DFT results

At the LDA level, an atomically thin sheet of PbBrI (space group P3m1, trigonal) (2L) shows a calculated smallest direct gap of 2.343 eV. According to PBEsol, the (112̄0) GaInPAs surface (space group P3m1, trigonal) (8.3 Å thick) has a calculated smallest direct gap of 1.336 eV. According to PBE0@PBE, the (100) α-potassium acid fluoride surface (11.2 Å thick) has a calculated smallest direct gap of 9.761 eV. When MgSiO3 (enstatite, Pbca) is measured, the band gap is 8.8 eV (300 K, normal-incidence specular reflectance). At the HSE06@PBE level, akimotoite (magnesium metasilicate) (space group R3̄, rhombohedral) shows a calculated smallest direct gap of 8.227 eV. As measured, CdTe (F-43m) has a band gap of 1.5 eV (sphalerite, at Γ). According to revTPSS, cubic cadmium(II) telluride (space group F4̄3m, cubic) has a calculated smallest direct gap of 1.004 eV. In experiments on bulk GeBi2Te4 (R-3m), the band gap is 0.2 eV (0 K). At the HSE06 level, a sheet of GeBi2Te4 (space group R3m) (1 layer) (remark: doubtful: the step to a band edge, which was taken from another method's bands, may not hold here) shows a calculated smallest direct gap of 0.893 eV. Experimentally, bulk SiO2 (P42/mnm) has an optical gap of 8.75 eV (single crystal, 290 K, optical absorption threshold). At the HSE06@PBE level, the (0001) face of low quartz (silicon(IV) oxide) (5.5 Å thick) shows a calculated smallest direct gap of 5.545 eV. According to HSE06@PBE, magnesium monosulfide (MgS) (space group P6₃mc, hexagonal) has a calculated smallest direct gap of 4.642 eV. At the PBEsol level, the (112̄0) Si₂GeSn surface (space group P3m1, trigonal) (6.1 Å slab, dangling bonds saturated with H) shows a calculated smallest direct gap of 2.312 eV. According to PBEsol, the (010) GeSi₂N₄ surface (space group P2₁/m, monoclinic) (4.4 Å thick) has a calculated smallest direct gap of 0.797 eV. Measurements on WS2 (P63/mmc) find a smallest direct gap of 1.97 eV (spectroscopic ellipsometry). At the PW91 level, 2H-WS2 (space group P63/mmc) shows a calculated smallest direct gap of 1.800 eV. As measured, Mg3P2 (Ia-3) has a band gap of 1.6 eV (approximate value). At the PBEsol level, trimagnesium diphosphide (Mg₃P₂) (space group P3̄m1, trigonal) shows a calculated smallest direct gap of 1.764 eV.